compound  space group  system  theory  remark  result  measured
Ni5Au7AgIn3  Amm2  Ga substituting for In (next to 10 Au and 2 Ni), 1 in 6  DFT (PBEsol)  -  density of states within about 0.4 eV of the Fermi level 0.622 states/eV per atom  -
InGaAlN3  P21  (100) surface, 9.8 Å film  DFT (PBEsol)  -  calculated band gap 1.43 eV  -
Sc4YN5  C2/m, no. 12  C_N center (next to 4 Sc and 2 Y), 10% C  r2SCAN+D3(BJ)-ATM  -  calculated gap between filled and empty levels 0.000 eV  -
HfZrO4  P21/m  -  LAK  -  calculated band gap 4.96 eV  -
NaInW2O8  P2  neutral O vacancy (site 4 of 4), 24-atom cell  DFT (LDA)  -  calculated widest gap near the Fermi level 1.834 eV; calculated gap between filled and empty levels 1.834 eV  -
tausonite (STO)  -  -  DFT (PBEsol)  -  volume 11.8 Å³ per atom  volume = 11.85 Å³/atom (diffraction)
TiRuTe  F-43m, no. 216  (110) surface plane, 10.7 Å film  DFT (PBEsol)  -  calculated smallest direct gap 0.255 eV  -
Ca2Pt3O8  R-3m  -  DFT (LDA)  -  lattice constant a 6.192 Å; lattice constant c 15.02 Å; density 7.924 g/cm³; mean distance to the nearest neighbour 2.051 Å; mean distance from Ca to its 6 nearest neighbours 2.319 Å  a = 6.196, c = 15.404 Å (diffraction)
MoGe  P213, no. 198  (001) surface plane, 5.0 Å film  MACE-MPA-0 (machine-learned potential)  -  surface energy 1.42 J/m²  -
PtCu  P-6m2  -  PW91  doubtful: it includes the strain energy of another functional's geometry  formation energy -0.13 eV per atom  -
PdNiSi2  Pmn21  (100) surface, 5.1 Å film  DFT (PBE)  doubtful: it includes the strain energy of another functional's geometry  surface energy 1.46 J/m²  -
ZnSiO3  C2/m  neutral Si vacancy, 30-atom cell  DFT (LDA)  -  net spin moment of the cell 3.999 μB; largest spin moment on one atom 0.601 μB  -
PtNiSi  I-4m2  -  DFT (PBE)  doubtful: it includes the strain energy of another functional's geometry  formation energy -0.54 eV per atom  -
InAl2As2P  P3m1, no. 156  neutral P_As center (next to 4 Al), 54-atom cell, from the pure elements  PET-OMat-S (machine-learned potential)  -  formation energy -0.20 eV  -
InGaAlAs3  Imm2, no. 44  -  PET-OMAD-S+D3(BJ) (machine-learned potential)  -  shear modulus (Hill average) 30.35 GPa; Young's modulus (Hill average) 78.99 GPa; Poisson's ratio (Hill average) 0.301; Vickers hardness (empirical estimate) 4.583 GPa; longitudinal speed of sound in a polycrystal 4.585 km/s; transverse speed of sound in a polycrystal 2.445 km/s  -
SnGeTe2  Cm, no. 8  (010) surface plane, 8.6 Å film  DFT (PBEsol)  -  electron affinity 4.05 eV  -